First-principles data

Q: What does MACE-MPA-0 (machine-learned potential) give for tetragonal Sr2HfNbO6 in P4/mmm?
A: The polycrystalline shear modulus in the Voigt-Reuss-Hill approximation is 82.55 GPa, the Hill-averaged Young's modulus is 211.4 GPa, the C$_{11}$ is 262.6 GPa, the C$_{12}$ is 136.3 GPa, the C$_{13}$ is 78.42 GPa and the C$_{33}$ is 330.9 GPa.

Q: What does MACE-MPA-0 (machine-learned potential) give for AgZn2InSe4 in Cm?
A: The polycrystalline shear modulus in the Voigt-Reuss-Hill approximation is 16.60 GPa and the Hill-averaged Young's modulus is 44.61 GPa.

Task: estimate the DFT (PBEsol) result for Fe2Mn2Ni in I4mm (remark: not the ground state).
Answer: E$_{f}$ 0.10 eV atom⁻¹

Task: estimate the DFT (PBE) result for B1 LiF (+0.5% [001] uniaxial strain) (remark: without LO-TO splitting).
Answer: highest-frequency Γ mode without LO–TO splitting 284 1/cm
Experimentally, unstrained LiF (Fm-3m) has a highest zone-centre phonon of 305.2 cm⁻¹.